Calculated properties

barium copper tungsten oxide Ba2CuWO6 (space group I4/m, tetragonal) by DFT (PBEsol) => total magnetic moment per atom 0.09 μB per atom
cubic CsPbBr3 (space group Pm-3m, cubic), -1.6% [111] uniaxial strain by SevenNet-l3i5 (machine-learned potential) => volume 43.3 A^3/atom; vs observed: unstrained CsPbBr3 (Pm-3m): volume = 40.45 Å³/atom (diffraction)